First-principles data

At the GGA-PBEsol level, Al2 Mo1 [P4/mmm, no. 123] shows a ρab (phonon-limited, 300 K) of 18.76 μΩ·cm, a ρc (phonon-limited, 300 K) of 23.96 μΩ·cm, a λep of 0.296 and an electron mean free path (EMFP) at 300 K of 8.473 nm. As measured, Al2 Mo1 (phase not stated) has a resistivity of 241 μΩ cm (293 K).

At the r²SCAN level, hexagonal MoP shows a ρab (phonon-limited, 300 K) of 12.53 μΩ·cm, a ρc (phonon-limited, 300 K) of 9.096 μΩ·cm, a λep of 0.278 and an electron mean free path (EMFP) at 300 K of 10.64 nm.

According to GGA-PBEsol, LaAl2Ge2 [P-3m1] has a ρab (phonon-limited, 300 K) of 15.79 μΩ·cm, a ρc (phonon-limited, 300 K) of 86.11 μΩ·cm, a λep of 0.339 and an electron mean free path (EMFP) at 300 K of 8.282 nm.

According to GGA-PBEsol, TaMo3 [P4/mmm] has a ρab (phonon-limited, 300 K) of 4.380 μΩ·cm, a ρc (phonon-limited, 300 K) of 4.408 μΩ·cm, a λep of 0.259 and an electron mean free path (EMFP) at 300 K of 18.54 nm.

According to GGA-PBEsol, MoCu [P4/mmm] has a ρab (phonon-limited, 300 K) of 7.869 μΩ·cm, a ρc (phonon-limited, 300 K) of 24.78 μΩ·cm, a λep of 0.518 and an electron mean free path (EMFP) at 300 K of 6.173 nm.

At the r²SCAN level, Au1 In2 [Fm-3m, no. 225] (-3% (001) biaxial strain) shows a ρab (phonon-limited, 300 K) of 7.114 μΩ·cm, a ρc (phonon-limited, 300 K) of 6.472 μΩ·cm, a λep of 0.385 and an electron mean free path (EMFP) at 300 K of 16.71 nm. In experiments on unstrained Au1 In2 (Fm-3m), the resistivity is 8 μΩ cm (295 K, quoted from Jan et al.) and the resistivity is 6.3 μΩ cm (273 K).

According to r²SCAN, B2 Y1 [P6/mmm, no. 191] (in the unit cell of LuB2) has a ρab (phonon-limited, 300 K) of 11.47 μΩ·cm, a ρc (phonon-limited, 300 K) of 13.69 μΩ·cm, a λep of 0.387 and an electron mean free path (EMFP) at 300 K of 11.64 nm. As measured, unstrained B2 Y1 (P6/mmm) has a resistivity of 39 μΩ cm (single crystal, in the basal plane, 293 K) and a resistivity of 39 μΩ cm (298 K).

According to GGA-PBEsol, Mo1 N2 V1 [P-6m2, no. 187] has a ρab (phonon-limited, 300 K) of 29.31 μΩ·cm, a ρc (phonon-limited, 300 K) of 57.16 μΩ·cm, a λep of 0.861 and an electron mean free path (EMFP) at 300 K of 2.550 nm.

According to GGA-PBEsol, C3 Hf1 Zr2 [P-3m1, no. 164] (in the unit cell of HfTa2C3) has a ρab (phonon-limited, 300 K) of 9.434 μΩ·cm, a ρc (phonon-limited, 300 K) of 9.279 μΩ·cm, a λep of 0.138 and an electron mean free path (EMFP) at 300 K of 34.43 nm.

At the r²SCAN level, gamma-TiAl [P4/mmm, no. 123] shows a ρab (phonon-limited, 300 K) of 14.52 μΩ·cm, a ρc (phonon-limited, 300 K) of 26.35 μΩ·cm, a λep of 0.384 and an electron mean free path (EMFP) at 300 K of 6.116 nm. Experimentally, TiAl (phase not stated) has a resistivity of 48.5 μΩ cm (fused sample).

According to GGA-PBEsol, Ti2GaC MAX phase [P63/mmc] (on the lattice of Ti2AlC) has a ρab (phonon-limited, 300 K) of 10.54 μΩ·cm, a ρc (phonon-limited, 300 K) of 47.03 μΩ·cm, a λep of 0.173 and an electron mean free path (EMFP) at 300 K of 12.55 nm.

According to GGA-PBEsol, Al2 Mo1 N2 Ti3 [P3m1, no. 156] has a ρab (phonon-limited, 300 K) of 17.43 μΩ·cm, a ρc (phonon-limited, 300 K) of 112.8 μΩ·cm, a λep of 0.237 and an electron mean free path (EMFP) at 300 K of 8.472 nm.

According to GGA-PBEsol, C4 Ta3 Ti1 [P4/mmm, no. 123] has a ρab (phonon-limited, 300 K) of 16.06 μΩ·cm, a ρc (phonon-limited, 300 K) of 16.54 μΩ·cm, a λep of 0.639 and an electron mean free path (EMFP) at 300 K of 5.269 nm.

According to GGA-PBEsol, Cu1 Ru3 [P-6m2, no. 187] (in the unit cell of MoRu3) has a ρab (phonon-limited, 300 K) of 10.62 μΩ·cm, a ρc (phonon-limited, 300 K) of 17.41 μΩ·cm, a λep of 0.410 and an electron mean free path (EMFP) at 300 K of 6.232 nm.

According to GGA-PBEsol, Cu3Au-type ZrIr3 (+3% (001) biaxial strain) has a ρab (phonon-limited, 300 K) of 11.37 μΩ·cm, a ρc (phonon-limited, 300 K) of 10.72 μΩ·cm, a λep of 0.381 and an electron mean free path (EMFP) at 300 K of 9.089 nm.

At the r²SCAN level, Al3 Ir1 Ni1 Pt1 [P4mm, no. 99] shows a ρab (phonon-limited, 300 K) of 12.84 μΩ·cm, a ρc (phonon-limited, 300 K) of 13.29 μΩ·cm, a λep of 0.427 and an electron mean free path (EMFP) at 300 K of 17.32 nm.

According to r²SCAN, C1 Nb1 V1 [P3m1, no. 156] (in the unit cell of TaNbC) has a ρab (phonon-limited, 300 K) of 50.36 μΩ·cm, a ρc (phonon-limited, 300 K) of 40.54 μΩ·cm, a λep of 0.247 and an electron mean free path (EMFP) at 300 K of 7.011 nm.

At the r²SCAN level, Ag2 Au1 Sn1 [P-6m2, no. 187] (remark: doubtful) shows a ρab (phonon-limited, 300 K) of 13.90 μΩ·cm, a ρc (phonon-limited, 300 K) of 19.36 μΩ·cm and a λep of 0.878.

According to r²SCAN, Au (+2% (001) biaxial strain) has a ρab (phonon-limited, 300 K) of 2.934 μΩ·cm, a ρc (phonon-limited, 300 K) of 2.866 μΩ·cm, a λep of 0.211 and an electron mean free path (EMFP) at 300 K of 30.32 nm. In experiments on unstrained Au (Fm-3m), the resistivity is 2.214 μΩ cm (polycrystal, 293 K, handbook value) and the electron–phonon coupling constant is 0.13 (femtosecond pump-probe reflectivity). In experiments on unstrained Au (fcc, Fm-3m), the resistivity is 2.2 μΩ cm (293 K).

According to GGA-PBEsol, Cu1 Ni1 Sn2 [P-3m1, no. 164] (in the unit cell of AuCuSn2) has a ρab (phonon-limited, 300 K) of 10.71 μΩ·cm, a ρc (phonon-limited, 300 K) of 22.05 μΩ·cm, a λep of 0.435 and an electron mean free path (EMFP) at 300 K of 8.332 nm.

At the GGA-PBEsol level, C1 N1 Zr2 [P4/mmm, no. 123] (1/1 SL) shows a ρab (phonon-limited, 300 K) of 14.03 μΩ·cm, a ρc (phonon-limited, 300 K) of 12.08 μΩ·cm, a λep of 0.450 and an electron mean free path (EMFP) at 300 K of 9.166 nm.

At the GGA-PBEsol level, Nb2AlC MAX phase [P63/mmc] (on the lattice of Nb2GaC) shows a ρab (phonon-limited, 300 K) of 11.56 μΩ·cm, a ρc (phonon-limited, 300 K) of 56.90 μΩ·cm, a λep of 0.314 and an electron mean free path (EMFP) at 300 K of 9.636 nm. Experiment gives unstrained Nb2AlC (211 MAX phase, P63/mmc) a resistivity of 39 μΩ cm (300 K). Experiment gives unstrained Nb2AlC (P63/mmc) a resistivity of 39 μΩ cm (295 K).

At the GGA-PBEsol level, Cu1 Rh1 [P3m1, no. 156] (in the unit cell of AlCu) shows a ρab (phonon-limited, 300 K) of 13.79 μΩ·cm, a ρc (phonon-limited, 300 K) of 19.13 μΩ·cm, a λep of 0.327 and an electron mean free path (EMFP) at 300 K of 5.566 nm.

According to GGA-PBEsol, CdI2-type PdTe2 (at a pressure of 1 GPa) (remark: doubtful: the k-mesh, or the interpolation on it, may be too coarse) has a ρab (phonon-limited, 300 K) of 15.86 μΩ·cm, a ρc (phonon-limited, 300 K) of 19.25 μΩ·cm, a λep of 0.538 and an electron mean free path (EMFP) at 300 K of 8.389 nm. In the lab, PdTe2 (CdI2 type, P-3m1) at ambient pressure shows a resistivity of 60 μΩ cm (ceramic, 300 K, electrical resistivity). In the lab, PdTe2 (P-3m1) at ambient pressure shows an electron–phonon coupling constant of 0.572 (by McMillan's formula, McMillan equation). In the lab, PdTe2 (hexagonal layered P-3m1) at ambient pressure shows a resistivity of 24 μΩ cm (single crystal, in the basal plane, 300 K, four-probe electrical resistivity).

At the r²SCAN level, Al1 C2 Zr1 [R-3m, no. 166] shows a ρab (phonon-limited, 300 K) of 20.28 μΩ·cm, a ρc (phonon-limited, 300 K) of 25.14 μΩ·cm, a λep of 0.684 and an electron mean free path (EMFP) at 300 K of 4.173 nm.

According to r²SCAN, hexagonal TiB2 (-4.5% equibiaxial strain in (0001), other strain components zero) has a ρab (phonon-limited, 300 K) of 3.955 μΩ·cm, a ρc (phonon-limited, 300 K) of 4.740 μΩ·cm, a λep of 0.098 and an electron mean free path (EMFP) at 300 K of 54.74 nm. When unstrained TiB2 (P6/mmm) is measured, the resistivity is 7 μΩ cm and the resistivity is 6.5 μΩ cm (single crystal, along c, 293 K).

At the GGA-PBEsol level, BaIn4 [I4/mmm] (remark: doubtful: the k-mesh, or the interpolation on it, may be too coarse) shows a ρab (phonon-limited, 300 K) of 24.61 μΩ·cm, a ρc (phonon-limited, 300 K) of 55.45 μΩ·cm, a λep of 0.344 and an electron mean free path (EMFP) at 300 K of 10.60 nm.

According to GGA-PBEsol, face-centered tetragonal In has a ρab (phonon-limited, 300 K) of 8.551 μΩ·cm, a ρc (phonon-limited, 300 K) of 8.997 μΩ·cm, a λep of 1.044 and an electron mean free path (EMFP) at 300 K of 8.287 nm. Experimentally, it has a resistivity of 8.33 μΩ cm (in the basal plane, 298 K), a resistivity of 8 μΩ cm (tetragonal, single crystal, along c, 298 K) and an electron–phonon coupling constant of 0.8 (recommended thermodynamic lambda).

At the r²SCAN level, purple plague (AuAl2) (+2% equibiaxial strain in (001), other strain components zero) shows a ρab (phonon-limited, 300 K) of 6.516 μΩ·cm, a ρc (phonon-limited, 300 K) of 6.665 μΩ·cm, a λep of 0.375 and an electron mean free path (EMFP) at 300 K of 17.08 nm. When unstrained AuAl2 (Fm-3m) is measured, the resistivity is 8 μΩ cm. When unstrained AuAl2 (face-centred cubic, Fm-3m) is measured, the resistivity is 7.9 μΩ cm.

At the GGA-PBEsol level, delta-Al3Ni2 (+1% uniaxial strain parallel to [0001]) shows a ρab (phonon-limited, 300 K) of 4.708 μΩ·cm, a ρc (phonon-limited, 300 K) of 6.747 μΩ·cm, a λep of 0.137 and an electron mean free path (EMFP) at 300 K of 28.41 nm.

According to r²SCAN, Ni1 Si2 [Fm-3m, no. 225] (-2.25% strain along [001], no Poisson relaxation) has a ρab (phonon-limited, 300 K) of 10.96 μΩ·cm, a ρc (phonon-limited, 300 K) of 11.86 μΩ·cm, a λep of 0.258 and an electron mean free path (EMFP) at 300 K of 14.74 nm. Experimentally, unstrained Ni1 Si2 (Fm-3m) has a resistivity of 50 μΩ cm.

According to GGA-PBEsol, Pt (-3% (001) biaxial strain) has a ρab (phonon-limited, 300 K) of 8.101 μΩ·cm, a ρc (phonon-limited, 300 K) of 7.705 μΩ·cm, a λep of 0.579 and an electron mean free path (EMFP) at 300 K of 5.857 nm. In the lab, unstrained Pt (Fm-3m) shows an electron–phonon coupling constant of 0.6 (empirical, from tunnelling, Tc and specific heat). In the lab, unstrained Pt (cubic, Fm-3m) shows a resistivity of 10.5 μΩ cm (293 K). In the lab, unstrained Pt (face-centered cubic, Fm-3m) shows a resistivity of 10.6 μΩ cm.